First-principles data

At the rVV10 level, GaInO3 (Cmc2_1, No. 36) (+0.75% uniaxial strain along [100]) shows a mean atomic volume of 12.9 Å³ per atom. As measured, unstrained GaInO3 (P63/mmc) has a volume of 11.42 Å³/atom (diffraction).

According to DFT-r2SCAN, Mg2TiGeO6 (C2/m) (on the lattice of Mg2SiGeO6) has a lowest zone-center optical phonon frequency (negative if imaginary) of 72.45 1/cm, a ⟨ε∞⟩ of 4.357 and a mean long-wavelength refractive index of 2.087.

At the DFT-r2SCAN level, AlCrMn (P4/nmm, No. 129) shows a mean atomic volume of 11.8 Å³ per atom.

According to DFT-PBEsol, ZnBe3Se4 (P-43m, No. 215) (at 7.5 GPa) has a mean atomic volume of 16.7 Å³ per atom.

At the r²SCAN+D4 level, CuAcOTe (P4/nmm, No. 129) (+2% biaxial strain in the (001) plane) shows a mean atomic volume of 21.8 Å³ per atom.

At the DFT-HSE06 level, Li2RbSeCl (I4mm, No. 107) (on the lattice of CsLi2SeCl) shows a mean nearest-neighbor separation of 2.726 Å and a ⟨d⟩ from the Rb site to its 20 NNs of 4.016 Å.

According to DFT-PBEsol, B3AlN2As2 (Cm, No. 8) has a lowest zone-center optical phonon frequency (negative if imaginary) of -257.7 1/cm.

At the DFT-HSE06 level, V2NSb (P6_3/mmc, No. 194) (on the lattice of V2NAs) shows a theoretical band-gap energy of 0.00 eV.

According to DFT (LDA), YCsS2 (R-3m, No. 166) has a mean atomic volume of 27.1 Å³ per atom.

At the TPSS level, Ga2PtRh3 (P2/m, No. 10) (+3% biaxial strain in the (001) plane) shows a theoretical band-gap energy of 0.00 eV.

At the WC level, MnHfF6 (R-3) (remark: doubtful) shows an effective mass of electrons of 2.06 m_e.

According to PET-OMAD-S (machine-learned potential), CuIrSc (Cmcm, No. 63) has a lowest zone-center optical phonon frequency (negative if imaginary) of 88.42 1/cm.

At the DFT-r2SCAN level, GePb3SiC4Sn (P1) shows an average distance from Pb to its 3 nearest neighbors of 2.336 Å.

At the PET-OMAD-S (machine-learned potential) level, scheelite SrWO4 (I41/a) shows a mean atomic volume of 14.4 Å³ per atom.

At the PET-OMAD-S (machine-learned potential) level, CuZnYSi2 (I-4m2, No. 119) shows a K0 of 103 GPa.

At the DFT-HSE06 level, ordered Ge1.5Sn1.5C (Cm, No. 8) shows a heat of formation of 0.63 eV per atom.